MACE-MPA-0 (machine-learned potential) run on L10 CoPt finished: atomic volume = 14 A^3/atom [observed: volume = 13.34 Å³/atom (diffraction)]
PBE+D3 run on Zn3S2Se (space group P3m1), at 6 GPa finished: atomic volume = 19 A^3/atom
DFT (PBE) run on tetragonal Pt3Fe (space group P4/mmm), +3.6% (001) biaxial strain finished: atomic volume = 15 A^3/atom [observed: unstrained Pt3Fe (Pm-3m): volume = 14.42 Å³/atom (diffraction)]
DFT (PBE) run on cubic MgIn2S4 (magnesium indium sulfide) (space group Fd-3m) finished: atomic volume = 23 A^3/atom [observed: volume = 21.80 Å³/atom (diffraction)]